Calculated properties

rev-vdW-DF2 predicts that ordered Sn0.25Ge0.75Se0.5Te0.5 (Pm) (remark: doubtful: the gap is so narrow that the bands may be inverted) has an average electron effective mass of 0.23 m_e. DFT (PBEsol) gives TaZrCN (R3m) an enthalpy of formation of -1.24 eV atom⁻¹. SevenNet-0 (machine-learned potential) predicts that WSi3C4 (P3m1) (+1.5% biaxial strain in the (0001) plane) has a ΔE vs. the undeformed cell of 4.962 meV atom⁻¹ and a mean biaxial stress (tension positive) of 4.631 GPa. DFT (PBE) gives ordered Hf0.5Zr0.5 (P-6m2) (remark: without LO-TO splitting) a top zone-centre optical mode of 129 cm-1. SCAN predicts that Sc3Si2N3O4 (I-4m2) (remark: doubtful) has a harmonic average of the effective mass of holes over crystal directions of 1.109 m_e. DFT (PBE) gives Cu3TeS3Cl (R3m) (+1% biaxial strain in the (11-20) plane) a mean atomic volume of 20.9 Å^3/atom. Experiment gives unstrained Cu3TeS3Cl (R3m) a volume of 20.34 Å³/atom (293 K, diffraction). DFT (PBEsol) predicts that KNi2Se2 (I4/mmm) (-2% biaxial strain in the (001) plane) has a lowest q = 0 optical phonon frequency ν_opt (minus sign if imaginary) of 71.42 cm-1. r2SCAN meta-GGA gives PtCoNiSi6 (Imm2) a D(E) averaged from about 0.2 eV below to about 0.2 eV above E_F of 0.151 states/eV per atom. PET-OMat-S (machine-learned potential) predicts that C11b molybdenum digermanide has a mean atomic volume of 15.4 Å^3/atom. As measured, MoGe2 (Pnma) has a volume of 15.65 Å³/atom (diffraction). r²SCAN+rVV10 predicts that NbMo2 (P-3m1) (+4.5% shear strain between [1-100] and [0001]) has a D(E) averaged from about 0.2 eV below to about 0.2 eV above E_F of 0.515 states/eV per atom, a ΔE vs. the undeformed cell of 12.45 meV atom⁻¹ and a shear stress component of 5.565 GPa. GFN1-xTB (tight binding) gives InGa5P6 (Cm) (+3% biaxial strain in the (001) plane) a mean atomic volume of 23.6 Å^3/atom. DFT (PBEsol) gives a sheet of InGaSe2 an electron affinity of 4.14 eV. DFT (PBE) gives Na2AsF (P-6m2) (at 5 GPa) a D(E) averaged from about 0.2 eV below to about 0.2 eV above E_F of 0.133 states/eV per atom. DFT (PBEsol) gives Li8VO6 (R-3) (+2.25% biaxial strain in the (0001) plane, other dimensions held) a magnetization M of 0.07 μB/atom. HSE06 hybrid DFT gives ScLuAl2O6 (P-3m1) a theoretical direct band gap of 5.926 eV. MACE-MPA-0 (machine-learned potential) predicts that ZrSi2N4 (Cc) has an enthalpy of formation of -1.06 eV atom⁻¹. r2SCAN meta-GGA gives PbVO3 (P4mm) (+1.5% biaxial strain in the (001) plane) (remark: doubtful) a harmonic average of the effective mass of holes over crystal directions of 7.482 m_e. PET-OMAD-S (machine-learned potential) predicts that Te (Pm-3m) has a mean atomic volume of 31.1 Å^3/atom. Experimentally, Te (P3121) has a volume of 34.00 Å³/atom (diffraction). DFT (PBEsol) gives FeGeSi (Cmmm) (-1% biaxial strain in the (001) plane) a D(E) averaged from about 0.4 eV below to about 0.4 eV above E_F of 0.500 states/eV per atom, a spin polarization near the Fermi level of -29.42 %, a largest local spin magnetic moment μ_spin of 1.051 μB, a ΔE vs. the undeformed cell of 3.201 meV atom⁻¹ and a mean biaxial stress (tension positive) of -3.992 GPa. HSE06 hybrid DFT gives a freestanding sheet of MnBi2Se4 a theoretical bandgap energy of 1.49 eV. DFT (PBEsol) predicts that ZrHf2NbN4 (Cmmm) has a D(E) averaged from about 0.2 eV below to about 0.2 eV above E_F of 0.361 states/eV per atom. DFT-LDA predicts that Ti2Nb3N5 (P-6m2) (-0.8% biaxial strain in the (0001) plane) has a lattice constant a of 2.874 Å, a c-axis length of 13.86 Å, a calculated density of 7.447 g/cm3, an average distance from each atom to its closest neighbor of 2.153 Å, a smallest first-neighbour distance of titanium of 2.118 Å and a longest center-to-vertex distance in the Ti coordination polyhedron of 2.149 Å. DFT (PBEsol) gives a freestanding sheet of ordered Sb2Se2.5S0.5 (+1.6% uniaxial strain in its plane, at right angles to a shortest lattice vector, other dimensions held) an average distance from each atom to its closest neighbor of 2.608 Å, a distance between the outermost atomic planes of 6.755 Å, a smallest first-neighbour distance of selenium of 2.617 Å and a longest center-to-vertex distance in the Se coordination polyhedron of 3.165 Å. DFT (PBEsol) predicts that CSi5 (I-4m2) (+0.75% shear strain between [100] and [001]) has an average distance from each atom to its closest neighbor of 2.158 Å, a smallest first-neighbour distance of silicon of 2.032 Å and a longest center-to-vertex distance in the Si coordination polyhedron of 2.300 Å.